{"compound": "KSmGeSe₄", "space_group": "P2₁, No. 4", "method": "r2SCAN+rVV10", "remark": "4f moments left out", "total magnetic moment per atom [μB/atom]": 0.0}
{"compound": "ScSbS₃", "space_group": "P2₁/m, No. 11", "system": "neutral missing S atom (V_S)", "method": "HSE06+D3", "change in total cell magnetization due to one vacancy [μB]": 0.00}
{"compound": "Fe5Co", "space_group": "Cmmm", "system": "(120) surface", "method": "r2SCAN", "surface energy γ [J/m²]": 2.7}
{"compound": "Zr₂N", "space_group": "P4₂/mnm, No. 136", "method": "PBEsol", "average volume per atom [A^3/atom]": 16}
{"compound": "V₃C₂", "space_group": "Cmcm, No. 63", "method": "a learned potential, on slabs that it relaxed and DFT didn't", "mean surface energy γ of the equilibrium morphology (slabs relaxed by ML force field, not by DFT) [J/m²]": 3.11, "percentage area of the dominant form in the equilibrium habit, from slabs optimised with a machine-learned interatomic potential and not DFT [%]": 42, "equilibrium crystal shape (ECS) flatness (slabs relaxed by ML potential, not DFT)": 1.009, "elongation of the Wulff polyhedron based on surface slabs relaxed by a machine-learned force field instead of DFT": 1.05, "Wulff particle sphericity Ψ (surface slabs relaxed by a machine-learning force field, not DFT)": 0.92}
{"compound": "Sc₂Ni₃Ga₅", "space_group": "Cmc2₁, No. 36", "method": "r2SCAN", "ρ [g cm⁻³]": 6.86, "E_compound − E_competing phases [meV/atom]": 50, "cohesive energy per atom [eV atom⁻¹]": 4.19, "Fermi-level density of states [per eV per atom]": 0.40}
{"compound": "La₃Rh₂B₂N₃", "space_group": "I4/mmm, No. 139", "method": "r2SCAN", "E_f [eV atom⁻¹]": -1.3}
{"compound": "Ca3Al2O6", "space_group": "R-3", "system": "(12-32) surface", "method": "r2SCAN", "remark": "perhaps lowered by a distortion", "surface energy γ [J/m²]": 1.4}
{"compound": "A15 Ti₃Pt(111) surface", "method": "r2SCAN", "work function [eV]": 3.6}
{"compound": "cristobalite-type BAsO4", "space_group": "I-4", "system": "Ge on As's site", "method": "r2SCAN, against HSE06's band edges", "energy of the defect's acceptor level (E_VBM = 0) [eV]": 2.46}
{"compound": "Cu₂MgSn₃S₈", "space_group": "R3̄m, No. 166", "system": "spin-paired calculation", "method": "r2SCAN+rVV10", "calculated bandgap energy [eV]": 0.8, "experimental value": "Cu2MgSn3S8 (cubic, Fd-3m): band gap = 1.65 eV (powder)"}
{"compound": "WCo₇", "space_group": "P6̄m2, No. 187", "system": "interstitial B (Bᵢ)", "method": "r2SCAN", "binding energy Eb of one inserted B atom [eV]": -0.61, "relaxation volume of one B interstitial [Å^3]": 8.0, "change in total magnetic moment of the cell on adding one B atom [μB]": -0.58}
{"compound": "BiScO₄(101) surface", "space_group": "P2/c, No. 13", "method": "HSE06, as a correction to r2SCAN+rVV10", "remark": "about 1.3 eV less on a face of like energy", "ionisation energy calculated with HSE06 [eV]": 8.00, "HSE06 electron affinity [eV]": 5.40}
{"compound": "Ir₃Ge₇", "space_group": "Im3̄m, No. 229", "method": "r2SCAN", "mean E_vac for a set of vacancies [eV]": 0.93}
{"compound": "Ba₆PtTi₅O₁₈(101̄1) surface", "space_group": "P3m1, No. 156", "method": "r2SCAN", "remark": "may be polar", "surface energy γ [J/m²]": 1.2}
{"compound": "Hf₃SnO₈", "space_group": "P2, No. 3", "method": "DD-RSH-CAM with spin-orbit coupling", "calculated lowest direct band-to-band transition energy minus band gap in DD-RSH-CAM [eV]": 0.12}
{"compound": "Ni₇P₄", "space_group": "P6̄m2, No. 187", "method": "r2SCAN", "average volume per atom [A^3/atom]": 12}
{"compound": "orthorhombic sodium tantalate", "space_group": "Pnma, No. 62", "method": "r2SCAN", "average volume per atom [A^3/atom]": 12, "experimental value": "volume = 11.74 Å³/atom (diffraction)"}
{"compound": "orthorhombic scandium tungstate", "method": "HSE06", "calculated direct band gap [eV]": 5.87, "calculated Eg^SOC [eV]": 5.76}
{"compound": "Bi₃InS₆", "space_group": "R3m, No. 160", "system": "neutral missing S atom (V_S), S-rich", "method": "HSE06+D3", "energy of formation [eV]": 1.8}
{"compound": "ReMnIr₆", "space_group": "P4/mmm, No. 123", "method": "r2SCAN", "formation energy E_f of the most favorable swap defect between two different elements [eV]": 0.11}
{"compound": "Mg₅Rh₃", "space_group": "P4/mmm, No. 123", "method": "r2SCAN+rVV10", "average volume per atom [A^3/atom]": 16}
{"compound": "CaZn₄O₅", "space_group": "P3m1, No. 156", "method": "r2SCAN", "E_f [eV atom⁻¹]": -1.9}
{"compound": "BaZr(AsO₄)₂", "space_group": "C2/m, No. 12", "method": "DD-r2SCANH with spin-orbit coupling", "smallest vertical gap relative to the band gap Eg, both from DD-r2SCANH [eV]": 0.00}